Computed values

In experiments on H2NiO2 (P-3m1), the volume is 7.80 Å³/atom (293 K, diffraction).
Q: What does rev-vdW-DF2 give for H2NiO2 in P-3m1 (started as P-3m1)?
A: The V/N is 7.6 A^3/atom.

Task: estimate the MACE-MPA-0+D3(BJ) (machine-learned potential) result for trigonal MoWS3Se in P3m1 (-1.5% biaxial strain in the (0001) plane).
Answer: energy difference ΔE with respect to the unstrained lattice 8.023 meV/atom and avg. in-plane stress (+ = tension) -4.807 GPa

Task: estimate the DFT-PBEsol result for orthorhombic SnTiCa2O6 in Amm2 (remark: doubtful).
Answer: reciprocal of the direction-averaged inverse hole effective mass 1.478 mₑ

Task: estimate the DFT-r2SCAN result for tetragonal Ge2TiO6 in I4/mmm (remark: doubtful: so small a gap may close between the k-points).
Answer: calculated electronic band gap 0.06 eV

Task: estimate the DFT-r2SCAN result for AuCu3-type YIn3 in Pm-3m (remark: without LO-TO splitting).
Answer: ω_max(Γ) 164 1/cm

Task: estimate the DFT-PBEsol result for monoclinic Sn2Au3Ag3 in Pm.
Answer: D_calc 13.06 g/cm³, average distance from each atom to its closest neighbor 2.902 Å, lattice constant a 5.065 Å, b lattice parameter 4.811 Å, c 6.011 Å and conventional unit-cell parameter β 90.26 deg

Task: estimate the SevenNet-0 (machine-learned potential) result for TiSnO4 in Cmmm.
Answer: V/N 11.7 A^3/atom

Q: What does DFT-PBEsol give for rhombohedral GaIn2ScO6 in R3 (-2% uniaxial strain along [1-100])?
A: The V/N is 11.5 A^3/atom.

Q: What does LDA (VWN) give for orthorhombic Al2TaSc in Pmn21 (+2% biaxial strain in the (001) plane)?
A: The DOS within ~0.2 eV of E_F is 0.647 states/eV per atom.

Task: estimate the DFT-PBEsol result for trigonal lanthanum scandate in P3m1.
Answer: E_form -3.42 eV atom⁻¹

Task: estimate the GFN1-xTB (tight binding) result for WMo3Se8 in Pmm2 (remark: doubtful: it relaxed to a cell whose proportions differ from the given one's by over 8%).
Answer: V/N 19.7 A^3/atom

Experiment gives LiF (Fm-3m) at ambient pressure a band gap of 14.0 eV.
Q: What does GW (G₀W₀@PBE) give for LiF in Fm-3m (at 5 GPa)?
A: The calculated electronic band gap is 14.34 eV.

Task: estimate the DFT (LDA) result for rhombohedral molybdenum disulphide (+2.25% biaxial strain in the (0001) plane, other dimensions held).
Answer: calculated electronic band gap 0.54 eV

Task: estimate the SCAN result for hexagonal PtCo2PdGe2 in P-6m2.
Answer: DOS within ~0.2 eV of E_F 0.413 states/eV per atom, spin polarization P close to the Fermi level -24.50 % and largest local spin magnetic moment μ_spin 1.709 μB

Q: What does PBE+D3(BJ) give for hexagonal NbWS3Te in P-6m2 (-0.8% uniaxial strain along [11-20])?
A: The V/N is 19.2 A^3/atom.

Task: estimate the DFT-PBE result for rhombohedral TiMg2GeO6 in R3 (-1.6% biaxial strain in the (10-10) plane).
Answer: c 13.70 Å, D_calc 4.363 g/cm³, average distance from each atom to its closest neighbor 1.904 Å, minimum first-shell distance around Mg 2.023 Å, maximum distance from Mg to its first-shell neighbors 2.202 Å and lattice strain Δd/d_0 of the (10-10) planes 1.177 %

In the lab, unstrained MoN (P63mc) shows a volume of 10.01 Å³/atom (diffraction).
Task: estimate the DFT-PBEsol result for NiAs-type MoN in P63/mmc (-1% biaxial strain in the (0001) plane).
Answer: V/N 9.7 A^3/atom

When Ag2S (P21/c) is measured, the band gap is 1.14 eV.
Q: What does DFT-r2SCAN give for cubic silver sulphide in Pn-3m?
A: The calculated electronic band gap is 1.92 eV.

Task: estimate the DFT-PBEsol result for KTiS2 in R-3m.
Answer: DOS within ~0.2 eV of E_F 0.518 states/eV per atom, avg. Fermi velocity v_F 2.093 10⁵ m/s, spin polarization P close to the Fermi level 44.45 % and largest local spin magnetic moment μ_spin 0.594 μB

In experiments on GaP (P63mc), the band gap is 2.19 eV (nanostructure, film, 10 K, photoluminescence excitation).
Task: estimate the PBE0 result for wurtzite gallium phosphide (+1.8% shear strain between [0001] and [11-20]).
Answer: calculated lowest direct bandgap 2.882 eV

Measurements on KBr (Fm-3m) find a band gap of 7.6 eV.
Q: What does DFT (LDA) give for rocksalt potassium bromide in Fm-3m?
A: The calculated electronic band gap is 4.35 eV.

Task: estimate the DFT-r2SCAN result for tetragonal Mn2LaF11 in I4/mcm.
Answer: largest local spin magnetic moment μ_spin 2.800 μB

Task: estimate the PET-MAD-S 1.6 (machine-learned potential) result for orthorhombic InSc6N7 in Immm.
Answer: V/N 11.5 A^3/atom

Q: What does DFT-PBEsol give for orthorhombic InYSc2N4 in Pmm2?
A: The V/N is 12.3 A^3/atom.